crystal; space group; case; functional; remark; calculated band gap Eg [eV]; lab value
Ti₂TaNbN₄; I4/mmm; (100) facet, t_film = 4.3 Å; HSEsol; -; 0.00; -
HgTlCl; P4/nmm; (100) surface, 4.4 Å film; r2SCAN; -; 3.13; -
MgCd₄S₃Te₂; I4̄m2; (100) facet, t_film = 6.5 Å; PBEsol; -; 1.25; -
silver orthosilicate (Ag₄SiO₄); P4₂/n; (001) facet, t_film = 9.3 Å; HSE06; -; 1.48; -
MgCd3S3Se; P3m1; (11-20) surface, 10.4 Å film; HSE06; -; 2.70; -
Mg3ZrPt2; Pmc21; (110) surface, 7.4 Å film; HSE06; -; 0.00; -
CaNiAsN; P4/nmm; (100) facet, t_film = 3.7 Å; HSE06; -; 0.31; -
Fe₂Co₃Ni₂; -; thin (100)-oriented layer, around 8 Å in thickness, indices relative to the ordered structure's axes; HSE06; -; 0.00; -
AgTl₂CrCl₆; C2/m; (010) facet, t_film = 13.8 Å; HSE06; -; 2.82; -
Pt₄Pd₃; Immm; -; HISS; -; 0.00; -
MoNi3; Pmmn; (001) surface, 8.8 Å film; AM05; -; 0.00; -
ZrIr₂; I4₁/amd; (001) facet, t_film = 12.3 Å; HSE06; -; 0.00; bulk ZrIr2 (Fd-3m): band gap 0 eV (a metal, no gap)
Ca12SnSi3O4; Pm; -; HSE06; -; 0.54; -
YbIn₃; Pm3̄m; (111) facet, t_film = 13.2 Å; HISS; -; 0.00; -
Cu₂ZnGeTe₂Se₂; Fmm2; -; HSE06; doubtful; 0.27; -
V₃W₃Ge₂; R32; -; vdW-DF3-opt2; -; 0.00; -